r2SCAN predicts that LaNi4Au (F-43m) has a theoretical Eg^SOC of 0.00 eV.
r2SCAN predicts that Y3Sc3CuTe2 (P-62m) has a theoretical Eg^SOC of 0.00 eV.
r2SCAN gives La5Pd5Au2 (C2/m) a theoretical Eg^SOC of 0.00 eV.
r2SCAN predicts that Tc3Ir (P63/mmc) has a theoretical Eg^SOC of 0.00 eV.
HSE06 gives SrTaTeO6 (P-31c) a theoretical Eg^SOC of 0.00 eV.
r2SCAN predicts that Li3HoBiSb (P3m1) (remark: 4f levels left out) has a theoretical Eg^SOC of 0.00 eV.
r2SCAN predicts that LaHf5 (P-62m) has a theoretical Eg^SOC of 0.00 eV.
r2SCAN gives La2Pt4BiSb3 (P-4m2) a theoretical Eg^SOC of 0.00 eV.
r2SCAN gives Pt8Ga2As (P4/mmm) a theoretical Eg^SOC of 0.00 eV.
r2SCAN predicts that LaIrSbO (P4/nmm) has a theoretical Eg^SOC of 0.00 eV.
r2SCAN predicts that Sr2PtZn3 (Fmmm) has a theoretical Eg^SOC of 0.00 eV.
r2SCAN predicts that Zr2Ir2Sn (P4/mbm) has a theoretical Eg^SOC of 0.00 eV.
r2SCAN gives Y2RhIrGa (Imm2) a theoretical Eg^SOC of 0.00 eV.
HSE06 predicts that InHf4N3 (P63/mmc) has a theoretical Eg^SOC of 0.00 eV.
r2SCAN gives SrRu3Sn6 (Cmcm) a theoretical Eg^SOC of 0.00 eV.
r2SCAN gives TaGaAl2 (I4/mmm) a theoretical Eg^SOC of 0.00 eV.
r2SCAN gives MgCoIrAl (F-43m) a theoretical Eg^SOC of 0.00 eV.
r²SCAN+rVV10 gives InSb2Se (R3m) a theoretical Eg^SOC of 0.00 eV.
r2SCAN predicts that Sr2CaPt4Zn3 (P-4m2) has a theoretical Eg^SOC of 0.00 eV.
HSE06 gives Cu3SbSe4 (P-43m) a theoretical Eg^SOC of 0.00 eV. Experiment gives Cu3SbSe4 (I-42m) a band gap of 0.31 eV.
r2SCAN predicts that BaPt2ZnSn (I-4m2) has a theoretical Eg^SOC of 0.00 eV.
r2SCAN gives FeRh2Ir9 (P4/mmm) a theoretical Eg^SOC of 0.00 eV.
r2SCAN predicts that TaCu (Pmmn) has a theoretical Eg^SOC of 0.00 eV.
r2SCAN predicts that Pd5SnBi (P4/mmm) has a theoretical Eg^SOC of 0.00 eV.